First-principles data

monoclinic NaSbI4 [No. 12]; rev-vdW-DF2; atomic volume: 38.9 A^3/atom
trigonal AgAlSeS [No. 156]; r²SCAN; atomic volume: 19.9 A^3/atom
orthorhombic Zn2GaSbN4 [No. 33]; r²SCAN; atomic volume: 12.4 A^3/atom
orthorhombic BaTa2S4 [No. 19]; r2SCAN+rVV10; atomic volume: 21.8 A^3/atom
hexagonal LuMn3BeSi [No. 187]; r²SCAN; atomic volume: 14.9 A^3/atom
orthorhombic WTc3AlB4 [No. 44]; r²SCAN; atomic volume: 10.3 A^3/atom
rhombohedral Li2Mg2In [No. 166]; r²SCAN; atomic volume: 19.6 A^3/atom
rhombohedral Cu5Zn4Ga [No. 166]; r²SCAN; atomic volume: 12.6 A^3/atom
CaYO(BO3) [R32]; r²SCAN; atomic volume: 12.1 A^3/atom
NaDyPb2 [I4/mmm]; r²SCAN; atomic volume: 28.5 A^3/atom
hexagonal LiPtTe [No. 186]; r²SCAN; atomic volume: 19.5 A^3/atom
monoclinic Sr3SnGeN2 [No. 11]; r2SCAN+rVV10; atomic volume: 23.6 A^3/atom
half-Heusler VNiSb; r²SCAN; atomic volume: 16.8 A^3/atom
monoclinic Sr2YNbO6 [No. 14]; r²SCAN; atomic volume: 14.1 A^3/atom; vs lab value: volume 14.05 Å³/atom (293 K, diffraction)
β-As2Te3 [No. 166]; r2SCAN+rVV10; atomic volume: 28.3 A^3/atom; vs lab value: As2Te3 (C2/m): volume 28.47 Å³/atom (diffraction)
ZrTiTc2 [Fm-3m]; r²SCAN; atomic volume: 16.2 A^3/atom
Cs2Zn3GaSb4 [C222]; r2SCAN+rVV10; atomic volume: 30.2 A^3/atom
rock-salt ZrB [No. 225]; r²SCAN; atomic volume: 14.8 A^3/atom
TiGeO4 [Cmcm]; r²SCAN; atomic volume: 11.6 A^3/atom
monoclinic Li2VO3 [No. 12]; r2SCAN+U; atomic volume: 8.5 A^3/atom
RbCaRhH6 [F-43m]; r²SCAN; atomic volume: 12.8 A^3/atom
hexagonal Mg6AuGa2 [No. 190]; r²SCAN; atomic volume: 19.5 A^3/atom
tetragonal Ag4CuI4Br [No. 82]; r²SCAN; atomic volume: 32.7 A^3/atom
tetragonal NaAu4In4 [No. 97]; r²SCAN; atomic volume: 25.7 A^3/atom